Q: What does BEEF-vdW give for a neutral Rh interstitial in Na2LiRhCl6 in R3 (30-atom cell)?
A: The calculated largest gap near EF is 0.402 eV and the calculated gap between the highest occupied and lowest unoccupied levels is 0.402 eV.

Q: What does PBEsol give for a neutral S antisite on the Se site (site 3 of 3) in Cd6S2Se3Te in Pm (supercell of 24 atoms)?
A: The calculated largest gap near EF is 0.287 eV and the calculated gap between the highest occupied and lowest unoccupied levels is 0.287 eV.

Task: estimate the r2SCAN result for Mo substituting for Ca in ilmenite-type SnCaO3 (1 out of 8) (remark: doubtful: the moment doesn't fit the electron count, so bands are partly filled on this k-mesh).
Answer: calculated largest gap near EF 2.133 eV and calculated gap between the highest occupied and lowest unoccupied levels 0.000 eV
Measurements on undoped SnCaO3 (R-3) find a band gap of 4.4 eV (powder, optical absorption).

Q: What does PBEsol give for GeSi5C5Sn in P3?
A: The calculated largest gap near EF is 1.683 eV and the calculated gap between the highest occupied and lowest unoccupied levels is 1.683 eV.

Q: What does GW (G0W0 from r2SCAN) give for Sb2AsS2 in C2/m?
A: The calculated largest gap near EF is 0.680 eV and the calculated gap between the highest occupied and lowest unoccupied levels is 0.680 eV.

Q: What does HSE06 give for Ba4O3 in P-43m?
A: The calculated largest gap near EF is 1.696 eV and the calculated gap between the highest occupied and lowest unoccupied levels is 0.441 eV.

Q: What does HSE06 give for In substituting for Zn in ZnKSb in P-6m2 (1 out of 8)?
A: The calculated largest gap near EF is 0.723 eV and the calculated gap between the highest occupied and lowest unoccupied levels is 0.000 eV.

Q: What does HSE06 give for Y substituting for Zr in c-Zr3N4 (1 out of 12)?
A: The calculated largest gap near EF is 1.616 eV and the calculated gap between the highest occupied and lowest unoccupied levels is 0.000 eV.
As measured, undoped Zr3N4 (cubic Th3P4 type, I-43d) has a band gap of 1.6 eV (direct; spectroscopy combined with theory, soft X-ray spectroscopy).